Simulation summary

Task: estimate the r²SCAN+D3(BJ) result for monoclinic Na<sub>4</sub>PdPtSe<sub>4</sub> [Cm, no. 8] (remark: doubtful: it includes the strain energy of another functional's geometry).
Answer: alloy formation enthalpy from the Cmc21 parent compounds Na<sub>2</sub>PtSe<sub>2</sub> and Na<sub>2</sub>PdSe<sub>2</sub> 0.042 meV per atom

Q: What does PET-OMAD-S (machine-learned potential) give for rhombohedral InGa<sub>6</sub>Sb<sub>7</sub> [R3m, no. 160]?
A: The G<sub>H</sub> is 24.23 GPa, the Hill-averaged Young's modulus is 61.88 GPa, the single-crystal elastic constant C11 is 82.74 GPa, the single-crystal elastic constant C12 is 29.63 GPa, the single-crystal elastic constant C13 is 24.87 GPa and the single-crystal elastic constant C33 is 92.23 GPa.

Q: What does DFT-LDA give for hexagonal SnCo<sub>3</sub>Ge<sub>2</sub> [P6/mmm, no. 191]?
A: The E<sub>f</sub> is -0.35 eV per atom.

Q: What does HSE give for monoclinic La<sub>2</sub>Ti<sub>2</sub>O<sub>7</sub> [C2/m, no. 12]?
A: The mean atomic volume is 16.5 Å3/atom.
Experimentally, La2Ti2O7 (P21) has a volume of 12.65 Å³/atom (diffraction).

Q: What does MACE-MPA-0 (machine-learned potential) give for cubic Hf<sub>3</sub>TaAs [Pm-3m, no. 221]?
A: The lowest ω<sub>opt</sub>(Γ) (< 0 if imaginary) is -99.15 1/cm.

Q: What does HSE give for monoclinic BaBiO3 [C2/m] (-1% biaxial strain in the (001) plane)?
A: The calculated smallest direct gap is 1.782 eV.

Q: What does r²SCAN give for tetragonal Cr<sub>2</sub>Mn<sub>3</sub>Al [P4/mmm, no. 123] (20 GPa)?
A: The density of states within about 0.2 eV of the Fermi energy is 0.485 states/eV per atom.

Task: estimate the HLE16 result for CaGaAlS4 [P4/nbm].
Answer: electron band mass 0.43 mₑ

Q: What does MEAM (force field) give for tetragonal Fe<sub>3</sub>CoMn<sub>2</sub> [P4/mmm, no. 123] (5 GPa) (remark: without LO-TO splitting)?
A: The highest phonon wavenumber at q = 0 (without LO–TO splitting) is 279 1/cm.

Task: estimate the HSE06+D3(BJ) result for AuH4WNS4 [I-4].
Answer: lowest ω<sub>opt</sub>(Γ) (< 0 if imaginary) -178.5 1/cm

Task: estimate the HSE result for BaSrCa2Sb2O [I4mm] (-2.4% biaxial strain in the (001) plane).
Answer: calculated E<sub>g</sub> 1.14 eV

Q: What does r²SCAN give for monoclinic Pb<sub>3</sub>ZnS<sub>3</sub>Te [Pm, no. 6]?
A: The crystallographic density D<sub>x</sub> is 5.856 g/cm³, the avg. NN distance r<sub>NN</sub> is 2.586 Å, the unit-cell edge length a is 6.410 Å, the lattice constant b is 4.457 Å, the c lattice constant is 9.055 Å and the interaxial angle β in the conventional cell is 93.48 degrees.

Q: What does HSE give for rhombohedral Cs<sub>4</sub>BeSb<sub>2</sub> [R-3m, no. 166]?
A: The mean atomic volume is 51.0 Å3/atom.

Task: estimate the HSE result for rhombohedral Yb<sub>6</sub>NbO<sub>12</sub> [R-3, no. 148].
Answer: calculated E<sub>g</sub> 0.00 eV

Task: estimate the GGA-PBEsol result for hexagonal MoSiC<sub>2</sub> [P6<sub>3</sub>mc, no. 186].
Answer: mean atomic volume 11.5 Å3/atom

Task: estimate the GGA-PBEsol result for rhombohedral Lu<sub>2</sub>BiSbO<sub>6</sub> [R3, no. 146].
Answer: mean atomic volume 15.3 Å3/atom

Q: What does GGA-PBEsol give for orthorhombic La<sub>2</sub>NiCu [Amm2, no. 38]?
A: The Poisson's ratio (Hill) is 0.383, the polycrystalline P-wave velocity is 3.055 km s⁻¹, the S-wave velocity of the polycrystalline material is 1.330 km s⁻¹ and the Debye temperature (elastic) is 157.6 K.

Task: estimate the rev-vdW-DF2 result for tetragonal W<sub>2</sub>Al [I4/mmm, no. 139] (keeping the V<sub>2</sub>Al lattice).
Answer: lowest ω<sub>opt</sub>(Γ) (< 0 if imaginary) 168.5 1/cm

Q: What does optB88-vdW give for tetragonal FePb<sub>2</sub> [P4<sub>2</sub>/mnm, no. 136] (remark: not the ground state; doubtful: it includes the strain energy of another functional's geometry)?
A: The E<sub>f</sub> is 0.51 eV per atom.

Task: estimate the PBE0 result for monoclinic Li<sub>4</sub>S<sub>3</sub>OH<sub>4</sub> [Pm, no. 6].
Answer: mean atomic volume 13.4 Å3/atom

Task: estimate the HSE result for tetragonal Ir<sub>2</sub>Ni<sub>2</sub>GeSi [P4mm, no. 99].
Answer: density of states within about 0.2 eV of the Fermi energy 0.583 states/eV per atom

Q: What does HSE give for hexagonal AgZnSn [P6<sub>3</sub>mc, no. 186] (remark: doubtful: it includes the strain energy of another functional's geometry)?
A: The E<sub>f</sub> is 0.15 eV per atom.

Q: What does TM give for YCo3B2 [P6/mmm]?
A: The mean atomic volume is 10.6 Å3/atom.
Experimentally, it has a volume of 11.18 Å³/atom (diffraction).

Task: estimate the Stillinger-Weber (force field) result for orthorhombic Cd<sub>2</sub>Zn<sub>2</sub>S<sub>3</sub>Se [Cmm2, no. 35].
Answer: lowest ω<sub>opt</sub>(Γ) (< 0 if imaginary) 120.0 1/cm